Calculated properties

Task: estimate the SevenNet-l3i5 (machine-learned potential) result for rhombohedral O₂SnZn (R-3m).
Answer: volume 13 Å³/atom

Task: estimate the PET-OMat-S (machine-learned potential) result for trigonal CHfN₂Ti₂ (P3m1) (+2.4% biaxial strain in (0001), no Poisson relaxation).
Answer: energy relative to the unstrained cell 21.87 meV/atom and mean in-plane stress, positive in tension 13.14 GPa

Task: estimate the PBEsol result for monoclinic Al₅Mo₃Ru₃ (Cm) ((001) plane strained biaxially by -2.4%).
Answer: longest distance from Ru to its first shell of neighbours 2.814 Å and strain normal to the (001) plane 2.564 %

Task: estimate the HSE06@PBE result for monoclinic GeN₈Si₅ (Pm) (-1.2% strain applied along the [001] axis).
Answer: computed band gap 5.6 eV

Task: estimate the PBEsol result for orthorhombic BiGaPSb (Pmm2) (remark: without LO-TO splitting).
Answer: top optical phonon 282 cm-1

Task: estimate the vdW-DF-C09 result for monoclinic Pd₂Si₄TiZr (Pm) ((100) plane strained biaxially by -1%).
Answer: density of states within about 0.2 eV of the Fermi level 0.310 states/eV per atom

Task: estimate the WC result for rhombohedral Ge₂SiSn (R3m) (remark: doubtful).
Answer: density of states within about 0.2 eV of the Fermi level 0.054 states/eV per atom

Task: estimate the PBE result for hexagonal WS₂ (tungsten(IV) sulfide) (P6₃/mmc) (-1.5% strain applied along the [1-100] axis) (remark: doubtful).
Answer: mean electron mass 0.49 m_e

Q: What does HSE06@PBE give for tetragonal Cd₂SSe (P-4m2) ((110) plane strained biaxially by +3%)?
A: The computed band gap is 1.3 eV.

Q: What does PBE+D3(BJ) give for tetragonal LaI₂ (lanthanum diiodide) (I4/mmm)?
A: The resistivity times mean free path, ρλ (in the basal plane) is 25.98 10⁻¹⁶ Ω m² and the resistivity times mean free path, ρλ (along c) is 329.9 10⁻¹⁶ Ω m².

Task: estimate the PBE result for tetragonal HfO₆SnSr₂ (I4/m) (in the Sr₂RuSnO₆ lattice).
Answer: mean distance to the nearest neighbour 2.157 Å and mean distance from the Hf site to its 6 nearest neighbours 2.052 Å

Q: What does PBEsol give for stannite Cu₂GeHgS₄ (I-42m) ((001) plane strained biaxially by +2%)?
A: The energy relative to the unstrained cell is 3.644 meV/atom and the mean in-plane stress, positive in tension is 1.558 GPa.

Q: What does PBE give for rhombohedral CrFe₃O₆ (R3) (+2% biaxial strain in (0001), no Poisson relaxation)?
A: The largest spin moment on one atom is 3.515 μB and the mean in-plane stress, positive in tension is 8.235 GPa.

Task: estimate the revPBE result for alpha-caesium chloride (+1.5% biaxial strain in (001), no Poisson relaxation).
Answer: computed band gap 5.0 eV
As measured, unstrained CsCl (Pm-3m) has a band gap of 8.2 eV.

Q: What does PBEsol give for orthorhombic CoNi₂Si₆ (Immm) ((001) plane strained biaxially by -1.5%)?
A: The volume is 12 Å³/atom.

Task: estimate the PBEsol result for NaCl-type hafnium(IV) carbide.
Answer: density of states within about 0.2 eV of the Fermi level 0.144 states/eV per atom, shear modulus (Hill average) 194.8 GPa, Young's modulus (Hill average) 466.1 GPa, elastic constant C11 556.3 GPa, elastic constant C12 105.0 GPa and elastic constant C44 176.7 GPa
When HfC (Fm-3m) is measured, the shear modulus is 179 GPa (ceramic, 298 K, self-bonded sintered compact), the Young's modulus is 428 GPa (nanoindentation), the C11 is 500 GPa (B1 NaCl, 298 K), the C12 is 114 GPa (B1 NaCl, 298 K) and the C44 is 180 GPa.

Task: estimate the PBE result for Tl4GaAlSb6 (Pm).
Answer: energy of formation 0.1 eV/atom

Task: estimate the PBEsol0 result for triclinic CdNbO₇VZn (P1).
Answer: computed band gap 5.1 eV

Task: estimate the PBEsol result for monoclinic Cu₂InO₄Sc (C2/m) ((001) plane strained biaxially by -2.25%).
Answer: longest distance from O to its first shell of neighbours 1.804 Å and strain normal to the (001) plane 2.565 %

Q: What does PBE give for hexagonal S₂SeTi₃ (P-6m2) (uniaxial strain ∥ [0001]: +1%, transverse dimensions constant)?
A: The mean distance to the nearest neighbour is 2.514 Å, the shortest distance from S to its first shell of neighbours is 2.494 Å and the longest distance from S to its first shell of neighbours is 2.505 Å.

Task: estimate the PBEsol result for cubic Cd₃PbS₄ (Pm-3m).
Answer: elastic Debye temperature 271.0 K

Task: estimate the PBEsol result for rhombohedral Cl₁₂InK₄Ta (R-3m) (remark: doubtful).
Answer: mean electron mass 1.76 m_e

Q: What does PET-OMAD-S+D3(BJ) (machine-learned potential) give for rhombohedral Al₂As₂Ga₃P₃ (R3m)?
A: The bulk modulus is 79 GPa.

Task: estimate the CHGNet 0.3.0 (machine-learned potential) result for Pb3Ti3WO12 (R3).
Answer: shear modulus (Hill average) 7.06 GPa, Young's modulus (Hill average) 19.90 GPa, elastic constant C11 45.77 GPa, elastic constant C12 33.71 GPa, elastic constant C13 30.16 GPa and elastic constant C33 48.74 GPa